{"formula": "Cd5HgTe6", "sg": "P1, no. 1", "case": "substitutional manganese impurity at the cadmium site (site 4 of 5), site fraction 1/10", "xc": "HLE16", "calculated widest band gap in the vicinity of the Fermi level [eV]": 1.142, "calculated energy gap between occupied and unoccupied states [eV]": 1.142}
{"formula": "SrPtIn", "sg": "P213, no. 198", "xc": "PET-OMat-S (machine-learned potential)", "bulk modulus K [GPa]": 47}
{"formula": "MgIr2In", "sg": "P4/mmm, no. 123", "case": "neutral interstitial hydrogen atom, 32-atom host supercell, chemical potentials taken from the elemental phases", "xc": "HSE06", "remark": "doubtful: it includes the strain energy of another functional's geometry", "formation enthalpy [eV]": -0.2}
{"formula": "Al2O3 (aluminium oxide)", "sg": "P63/mmc, no. 194", "case": "neutral vacancy on the aluminum sublattice (6-fold site), 40-atom cell, Al-rich growth conditions", "xc": "LDA", "remark": "doubtful: it includes the strain energy of another functional's geometry", "formation enthalpy [eV]": 12.1}
{"formula": "RbLi2YCl6 (11-20)", "sg": "R-3, no. 148", "case": "film thickness 9.7 Å", "xc": "PBEsol", "ionization potential [eV]": 7.2}
{"formula": "Ca4PBr5 (010)", "sg": "C2/m, no. 12", "case": "film thickness 4.2 Å", "xc": "PBEsol", "ionization potential [eV]": 4.7}
{"formula": "ordered CaGa0.5Al0.5", "sg": "Cmcm, no. 63", "case": "substitutional indium impurity at the aluminum site, site fraction 1/8", "xc": "PBEsol", "ΔE_sub [eV]": -0.2}
{"formula": "Cr3Si-type Mo3Sn", "case": "substitutional lanthanum impurity at the molybdenum site, with 8.33% lanthanum", "xc": "LDA", "average DOS within approximately ±0.4 eV of the Fermi level [states/eV per atom]": 0.602}
{"formula": "Ti5Mo", "sg": "P-1, no. 2", "xc": "rMS-RPBEl", "average DOS within approximately ±0.4 eV of the Fermi level [states/eV per atom]": 1.235}
{"formula": "barytocalcite Ba0.5Ca0.5CO3", "case": "substitutional sulfur impurity at the oxygen site (site 4 of 4), site fraction 1/24", "xc": "CAM-B3LYP", "remark": "doubtful: the cell isn't fully relaxed", "calculated widest band gap in the vicinity of the Fermi level [eV]": 9.003, "calculated energy gap between occupied and unoccupied states [eV]": 9.003}
{"formula": "rhombohedral indium(II) selenide", "case": "substitutional platinum impurity at the indium site (site 2 of 2), site fraction 1/14", "xc": "r²SCAN", "remark": "doubtful: it includes the strain energy of another functional's geometry", "ΔE_sub [eV]": 2.4}
{"formula": "Nb4O5", "sg": "P42/nmc", "case": "As substituting for O (site 2 of 2), 1 in 20", "xc": "PBEsol", "ΔE_sub [eV]": 7.0}
{"formula": "Cs2SnCl6", "sg": "P-3m1", "xc": "r²SCAN", "V/N [Å3/atom]": 31, "experiment": "Cs2SnCl6 (Fm-3m): volume 30.78 Å³/atom (diffraction)"}
{"formula": "NbS (niobium(II) sulfide)", "sg": "P3m1, no. 156", "case": "substitutional zinc impurity at the niobium site, site fraction 1/18", "xc": "HSE06", "remark": "doubtful: it includes the strain energy of another functional's geometry", "ΔE_sub [eV]": 1.7}
{"formula": "K2TlInO4", "sg": "P2/m, no. 10", "case": "substitutional zinc impurity at the indium site, site fraction 1/4", "xc": "HSE06", "ΔE_sub [eV]": 3.2}
{"formula": "LaIrIn2 (010)", "sg": "Cmcm, no. 63", "case": "film thickness 10.2 Å", "xc": "HSE06", "work function φ [eV]": 3.2}
{"formula": "ZrSe2Br2", "sg": "C2/m, no. 12", "xc": "HSE06+D3(BJ)", "calculated widest band gap in the vicinity of the Fermi level [eV]": 1.963, "calculated energy gap between occupied and unoccupied states [eV]": 1.963}
{"formula": "ScHfRh6", "sg": "P4/mmm, no. 123", "xc": "PBEsol", "average DOS within approximately ±0.4 eV of the Fermi level [states/eV per atom]": 0.969}
{"formula": "SrV2O6 (strontium metavanadate)", "sg": "C2/m, no. 12", "case": "substitutional yttrium impurity at the strontium site, site fraction 1/6", "xc": "HSE06", "remark": "doubtful: it includes the strain energy of another functional's geometry", "ΔE_sub [eV]": -0.9}
{"formula": "Au4C6Se3S3", "sg": "P1", "xc": "PBEsol", "remark": "doubtful: the cell and its end members may not have kept one structure", "E_mix (ref. Au2C3S3 and Au2C3Se3, both P-1) [meV per atom]": 2.029}
{"formula": "PbSnS2", "sg": "R-3m", "case": "neutral Pb-on-S antisite (next to 6 Pb), 32-atom cell, from the pure elements", "xc": "PBEsol", "formation enthalpy [eV]": 3.1}
{"formula": "Au6AgBi5In4", "sg": "Fmmm, no. 69", "xc": "HSE06", "calculated band gap [eV]": 0.0}
{"formula": "Pd2MnTe4", "sg": "I41/amd", "case": "Se substituting for Te, 1 in 16", "xc": "r²SCAN", "average DOS within approximately ±0.4 eV of the Fermi level [states/eV per atom]": 0.617, "electron spin polarization in an energy window around EF [%]": -14.30, "total spin moment per cell [μB]": 12.65, "maximum site-projected spin moment [μB]": 3.791}
{"formula": "CdCN2 (cadmium carbodiimide)", "sg": "R-3m, no. 166", "xc": "OFR2", "calculated direct band gap [eV]": 2.327}
{"formula": "Y3PdAg2 (110)", "sg": "P4/mmm, no. 123", "case": "film thickness 7.5 Å", "xc": "HSEsol", "average DOS within approximately ±0.2 eV of the Fermi level [states/eV per atom]": 0.683}
{"formula": "U2Ir2In (100)", "sg": "P4/mbm, no. 127", "case": "film thickness 11.4 Å", "xc": "HSE06", "net spin moment [Bohr magnetons per atom]": 0.9}
{"formula": "KAt (potassium astatide)", "sg": "Fm-3m, no. 225", "case": "neutral interstitial hydrogen atom, 32-atom supercell", "xc": "mBEEF", "remark": "doubtful: differences from other cells or methods may come from unequal k-meshes, smearings or other settings", "maximum site-projected spin moment [μB]": 0.324}
{"formula": "In3AsS2", "sg": "Immm, no. 71", "case": "neutral vacancy on the arsenic sublattice, 30-atom supercell", "xc": "optPBE-vdW", "average DOS within approximately ±0.4 eV of the Fermi level [states/eV per atom]": 0.258}
{"formula": "TaMo4Se10", "sg": "P1", "case": "sheet, 1 layer", "xc": "HSE06+D3(BJ)", "average DOS within approximately ±0.2 eV of the Fermi level [states/eV per atom]": 0.259}
{"formula": "AgSeO3", "sg": "P-1, no. 2", "xc": "rev-vdW-DF2", "ΔEf [eV per atom]": -0.5}
{"formula": "LaCoSb2 (100)", "sg": "P4/nmm, no. 129", "case": "film thickness 6.5 Å", "xc": "HISS", "remark": "doubtful: it includes the strain energy of another functional's geometry", "specific surface energy [J m⁻²]": 0.9}
{"formula": "In2B2PAs3", "sg": "Cm", "case": "(010) surface, 9.3 Å film", "xc": "PBEsol", "calculated direct band gap [eV]": 0.400}